First-principles data

formula	symmetry	case	theory	remark	E_f [eV/atom]	expt.
monoclinic B3 Cr1 Mo1	C2/m	superlattice period 2 + 2	r2SCAN	doubtful: it includes the strain energy of another functional's geometry	-0.4	-
hexagonal Cr1 Ti10 V1	P-62m	superlattice period 2 + 2	PBEsol	-	0.1	-
monoclinic C3 N6 Sc1 Y1	Cm	superlattice period 1 + 1	PBEsol	-	-0.8	-
RbHTe	P21/m	-	LDA	doubtful: it includes the strain energy of another functional's geometry	-0.6	-
monoclinic Ba1 Pb4 Sr1	P21/m	superlattice period 2 + 2	MS2	doubtful: it includes the strain energy of another functional's geometry	-0.5	-
rhombohedral Hf3 Se2 Te4 Ti3	R32	superlattice period 2 + 2	PBEsol	-	-0.9	-
cubic Ni1 Sc1	Pm-3m	-	HSE06	doubtful: it includes the strain energy of another functional's geometry	-0.5	formation enthalpy -89.3 kJ/mol (give or take 0.024, by direct synthesis calorimetry)
tetragonal Sb2 Sn1 Zn1	I-42d	-	HSE06	-	-0.1	-
tetragonal Ca2 Ge1 Lu1 N1	P4/mmm	-	SevenNet-0 (machine-learned potential)	-	-0.9	-
orthorhombic Au1 Sr1 Zn1	Pnma	-	r2SCAN+SOC	doubtful: it includes the strain energy of another functional's geometry	-0.6	-
TiVB2	Pmc21	1 + 1 superlattice	LAK	doubtful: it includes the strain energy of another functional's geometry	-0.9	-
monoclinic Ge4 S1 Se1 Te2	Pm	superlattice period 1 + 1	rev-vdW-DF2	-	-0.1	-